First-principles data

r2SCAN+D3(BJ) predicts that berndtite (SnS2) (P-3m1) (at a pressure of 3 GPa) has a relative volume change of -7.493 %.
DFT (PBEsol) gives BaCd2AgGe (I4mm) a basal-plane ρλ of 18.98 10⁻¹⁶ Ω m², a product of resistivity and electron mean free path along the c direction of 15.80 10⁻¹⁶ Ω m², an isotropic Poisson ratio (VRH) of 0.292, a longitudinal wave velocity of the polycrystalline aggregate of 3.534 km/s, a polycrystalline shear wave velocity of 1.916 km/s and a Debye characteristic temperature from elastic data of 219.4 K.
r2SCAN meta-GGA gives Ga2AlN3 (Imm2) (biaxially strained by +2% in the (001) plane) a strain energy Es of 7.215 meV atom⁻¹ and a half-trace of the in-plane stress tensor (compression negative) of 5.201 GPa.
HSE06 hybrid DFT predicts that SrNbNO2 (I4cm) (+0.5% uniaxial strain along [110]) has a mean transverse strain ε_trans of -0.178 %.
In the lab, Cu3AsS4 (Pmn21) shows a volume of 18.46 Å³/atom (diffraction). HSE12 gives Cu3AsS4 (P-43m) a volume of 18.4 Å³/atom.
PBEsol+DMFT predicts that LuVS4 (C2/c) has a largest persistent d-electron local moment in the paramagnet of 0.109 μB, a largest instantaneous d-electron local moment of 1.733 μB and a quasiparticle mass enhancement 1/Z of 1.140.
r2SCAN meta-GGA gives La2AsSe (P4/mmm) a volume of 29.0 Å³/atom.
MACE-MPA-0 (machine-learned potential) gives MgHfPtZn (F-43m) (biaxially strained by -1.5% in the (001) plane) a strain energy Es of 3.422 meV atom⁻¹ and a half-trace of the in-plane stress tensor (compression negative) of -2.086 GPa.
Experiment gives Bi2Te2Se (R-3m) a band gap of 0.3 eV (n-type). evGW@r2SCAN gives tetradymite-type Bi2Te2Se (R-3m) a computed minimum direct energy gap of 0.691 eV.
r2SCAN+D3(BJ)-ATM gives La3Y3Bi3Te2Se (Cm) an enthalpy of formation of -1.55 eV/atom.
As measured, unstrained Ta2Se (P4/nmm) has a band gap of 0 eV (a metal, no gap). HISS predicts that Ta2Se (P4/nmm) (+3% biaxial strain in the (001) plane) has a computed electronic band gap of 0.00 eV.
When SiC (R3m) is measured, the volume is 10.33 Å³/atom (diffraction). HSEsol predicts that SiC (P3m1) has a volume of 10.2 Å³/atom.
r2SCAN0 gives Rb4AuCl3 (Cmmm) a computed minimum direct energy gap of 4.943 eV.
HSE06 hybrid DFT predicts that Rb2K2SeS (Pmn21) (+1% biaxial strain in the (010) plane, other dimensions held) has a computed minimum direct energy gap of 3.002 eV.
DFT-LDA gives delafossite AgInO2 (R-3m) (uniaxial strain ε = -1.2% along [1-100]) a strain energy Es of 0.816 meV atom⁻¹ and a uniaxial stress (+ tensile, − compressive) of -1.523 GPa.
In experiments on BiVO4 (monoclinic scheelite (clinobisvanite), C2/c), the highest zone-centre phonon is 826 cm⁻¹ (powder, Raman spectroscopy). HSE06 hybrid DFT predicts that BiVO4 (C2/m) (remark: without LO-TO splitting) has a highest phonon wavenumber at q = 0 (without LO–TO splitting) of 935 cm-1.
PBEsol+U predicts that LiAg3TiSe2S2 (Cmm2) (remark: doubtful: the cell and its end members may not have kept one structure) has a mixing energy relative to LiAg3TiSe4 and LiAg3TiS4 in the P-43m structure of -1.44 meV atom⁻¹.
DFT (PBEsol) gives SrCaTi2O6 (Imm2) a max. Γ phonon freq. (computed cell) of 814.7 cm-1.
GFN1-xTB (tight binding) gives InGaPAs (P3m1) (biaxially strained by +1.6% in the (10-10) plane) a volume of 24.9 Å³/atom.
DFT (PBEsol) gives Rb2Ra2S2O (Cm) a polycrystalline shear wave velocity of 1.359 km/s and a Debye characteristic temperature from elastic data of 134.8 K.
DFT (PBEsol) predicts that Al3InAs4 (P-43m) (remark: without LO-TO splitting) has a highest phonon wavenumber at q = 0 (without LO–TO splitting) of 360 cm-1.
DFT-LDA gives VNO2F6 (Cmmm) (at 1 GPa) a computed minimum direct energy gap of 3.201 eV.
HSE06 hybrid DFT predicts that Ni2InSn (P-6m2) has a density of states within about 0.4 eV of the Fermi energy of 0.386 states/eV per atom and a max. Γ phonon freq. (computed cell) of 241.3 cm-1.
r2SCAN meta-GGA gives TiZrCN (R3m) a basal-plane ρλ of 10.06 10⁻¹⁶ Ω m² and a product of resistivity and electron mean free path along the c direction of 9.502 10⁻¹⁶ Ω m².
DFT (PBEsol) predicts that CdY2SiO6 (R-3) has a frequency of the lowest Γ-point optical mode (negative values denote imaginary frequencies) of 123.8 cm-1, an ε∞ (isotropic average) of 4.461, a n_avg (long-wavelength limit, mean over directions) of 2.112 and a birefringence (ne − no) of -0.112.
DD-r2SCANH gives Ba2SrCaTa2O9 (P-3m1) a computed electronic band gap of 5.85 eV.
r2SCAN meta-GGA gives RbLaSnBr6 (P312) a mass density of 3.627 g/cm3, a mean nearest-neighbour distance of 3.015 angstrom, a unit-cell parameter a of 7.741 angstrom, a unit-cell parameter c of 7.256 angstrom and an average of the 6 shortest interatomic distances from the La site of 2.955 angstrom.
optB88-vdW predicts that Ti3Ir2CoAl3 (P-62m) has a magnetic moment per atom of 0.04 μB/atom.
r2SCAN+D3(BJ)-ATM gives SrNbF7 (P2_1/m) a hole effective mass (harmonic mean over directions) of 4.063 mₑ and a max. Γ phonon freq. (computed cell) of 648.6 cm-1.
HSE06+D3 gives α-CO (P2_13) (at a pressure of 1 GPa) (remark: doubtful: two programs disagree under rVV10) a relative volume change of -15.36 %.
EAM (force field) predicts that Ni7Ag (Fm-3m) has a frequency of the lowest Γ-point optical mode (negative values denote imaginary frequencies) of 97.01 cm-1.
MS-B86bl gives cubic Ni4N (remark: doubtful: the cells may be in different spin or electronic states, so their differences needn't come from the stated change) a density of states within about 0.2 eV of the Fermi energy of 1.403 states/eV per atom, a near-EF spin polarization of -55.51 % and a largest on-site spin moment of 0.845 μB.